crystal, space group, system, method, remark, result, observed
BaYFeNiO5, P4mm, -, N12-SX, doubtful, largest spin moment on one atom 3.975 μB, -
BaCaMnO4, I4mm, -, PBEsol+U, -, largest spin moment on one atom 2.967 μB, -
Pr2PdZnO6, R-3, -, r2SCAN meta-GGA, -, largest spin moment on one atom 1.815 μB, -
MnBr2, C2/m, -, MS1, -, largest spin moment on one atom 4.523 μB, "MnBr2 (trigonal, P-3m1): ordered moment = 5 μB (for Mn, 1.35 K)"
CuMnCl3I, P1, -, r²SCANh, -, largest spin moment on one atom 4.020 μB, -
CaMn2O5, Pmmn, -, BEEF-vdW, not the ground state, largest spin moment on one atom 2.658 μB, -
CeAg2In, Fm-3m, -, PBEsol+SOC, -, "largest spin moment on one atom 0.503 μB; largest orbital moment on one atom, in size 0.520 μB", "ordered moment = 0.97 μB (L2_1 (Heusler), for Ce, neutron diffraction)"
MnHgI2, C2/m, -, PBEsol+U, -, largest spin moment on one atom 4.718 μB, -
MnSeO4, Cmcm, under biaxial strain of -1.5% in the (001) plane, r2SCAN meta-GGA, -, "largest spin moment on one atom 4.556 μB; energy relative to the unstrained cell 2.633 meV/atom; mean in-plane stress, positive in tension -1.932 GPa", "unstrained MnSeO4 (α, NiSO4 type, Cmcm): ordered moment = 4.76 μB (for Mn, 5 K, neutron diffraction)"
Mn2HgS2Te, Imm2, -, HLE16, not the ground state, largest spin moment on one atom 4.553 μB, -
NiPtO3, R-3, -, r2SCAN meta-GGA, -, largest spin moment on one atom 1.608 μB, -
Fe3GaAl2, P4/mmm, -, MS-PBEl, -, largest spin moment on one atom 0.888 μB, -
InCdTiCl6, P312, -, PBEsol0, -, largest spin moment on one atom 0.886 μB, -
CsScMnI6, P312, under biaxial strain of -1.5% in the (0001) plane, DFT-LDA, -, largest spin moment on one atom 4.505 μB, -
CrBiTe2, R-3m, under 4.5 GPa, DFT (PBEsol), doubtful: a reported test of magnetic order or of stability may not show what is said of it, largest spin moment on one atom 2.557 μB, -
BaCeCo2O6, P4/mmm, -, rev-vdW-DF2, doubtful, largest spin moment on one atom 0.815 μB, -
BaGd2Te3, C2/m, -, HISS, -, largest spin moment on one atom 7.239 μB, -
Ta2VO6, P4_2/mnm, -, r²SCANh, not the ground state, largest spin moment on one atom 2.508 μB, -
wolframite-type MnMoO4, -, -, SCAN, -, largest spin moment on one atom 4.395 μB, -
CuF3, C2/m, "+3% shear, axes [010] and [001]", DFT-LDA, "doubtful: a missing or small moment may come from starting with too little spin, or none", largest spin moment on one atom 0.000 μB, -
La2ZnIrO6, P21/c, at 7.5 GPa, r2SCAN meta-GGA, -, largest spin moment on one atom 0.633 μB, "La2ZnIrO6 (monoclinic double perovskite, P21/c) at ambient pressure: ordered moment = 0.87 μB (for Ir, 1.8 K, neutron powder diffraction)"
TiVO4, C2/m, -, r2SCAN meta-GGA, -, largest spin moment on one atom 0.978 μB, -
Ba2MnNbO6, Fm-3m, in the ferromagnetic phase, HSE06 hybrid DFT, -, largest spin moment on one atom 3.880 μB, -
MoO2, Fm-3m, -, OFR2, -, largest spin moment on one atom 1.786 μB, -
Fe7Pb7F34, C2/m, -, LDA+U, not the ground state, largest spin moment on one atom 4.256 μB, -
MoPO4, Cmcm, under 15 GPa, PBEsol+SOC, not the ground state, "largest spin moment on one atom 2.501 μB; largest orbital moment on one atom, in size 0.075 μB", -
UAsTe, I4/mmm, -, HSE03, -, largest spin moment on one atom 2.107 μB, "ordered moment = 1.6 μB (UGeTe type, for U)"
weberite-type Gd3NbO7, C222_1, under 10 GPa, HSE06 hybrid DFT, -, largest spin moment on one atom 6.838 μB, -
LaCoO3, Imma, under 6 GPa, HSE06 hybrid DFT, -, largest spin moment on one atom 0.017 μB, -
Ba2LaRuO6, R-3, -, DFT (PBEsol), -, largest spin moment on one atom 1.948 μB, "Ba2LaRuO6 (P-1): ordered moment = 1.96 μB (powder, for Ru, neutron diffraction)"
Ni7CuN2, P4/mmm, in the Mn7CuN2 lattice, HSE06 hybrid DFT, -, largest spin moment on one atom 1.039 μB, -
Gd2Sn2O7, C2/m, -, EV93, -, largest spin moment on one atom 6.755 μB, "Gd2Sn2O7 (pyrochlore, Fd-3m): ordered moment = 6 μB (for Gd, 0.1 K, powder neutron diffraction)"